[vdW-DF3-opt1] Ru2La2CGe2 (space group C2/m): density of states within about 0.4 eV of the Fermi level = 0.519 states/eV per atom
[MACE-MPA-0 (machine-learned potential)] ZrF4 (space group P21/c), (001) surface, 3.8 Å film: surface energy = 0.34 J/m2
[HSE06] Ca5Ge3 (space group I4/mcm), Pb replacing Ge (Pb_{Ge}) (8-fold site), 1 of 12 replaced: density of states within about 0.4 eV of the Fermi level = 0.377 states/eV per atom
[LDA] ordered BaCdPBr0.5Cl0.5 (space group Pm) (remark: doubtful: it includes the strain energy of another functional's geometry): energy of mixing from BaCdPCl and BaCdPBr in the R3m structure = 2.008 meV/atom
[LDA] Rh4SiP (space group R-3m), C replacing P (C_{P}), 1 of 4 replaced (remark: doubtful: it includes the strain energy of another functional's geometry): substitution energy = 4.14 eV
[HSE06+D3] CaFAt (space group P4/nmm), freestanding sheet, number of layers: 2: electron affinity = 2.28 eV
[LDA] ordered W0.75Mo0.25SeTe (space group P-6m2), neutral antisite Mo on the W sublattice (Mo_{W}) (next to 3 Se and 3 Te), 48-atom supercell, elemental reference states (remark: doubtful: it includes the strain energy of another functional's geometry): formation energy = -0.50 eV
[TM] SrBiO2Cl (space group P21/m), (010) surface, 4.2 Å film: calculated smallest direct gap = 3.222 eV [measured: bulk SrBiO2Cl (Cmcm): band gap = 3.5 eV (powder)]
[PBEsol] In3Al2P4As (space group C2), (100) surface, 9.1 Å film: surface energy = 1.31 J/m2
[HSE06] Sr4RhAg2, (110) film, about 13 Å thick (on the ordered crystal's own axes): work function = 2.60 eV
[r²SCAN] AgNi3La2Si4 (space group P-4m2), neutral Ni vacancy defect (Vac_{Ni}) (4-fold site), 30-atom supercell, elemental reference states: formation energy = 1.14 eV
[HSE06] ZrPbO3 (001) (space group P21/c), 11.3 Å thick film: mean distance to the nearest neighbour = 2.070 Å, distance between the film's outermost nuclei = 9.898 Å, shortest distance between two atoms = 1.971 Å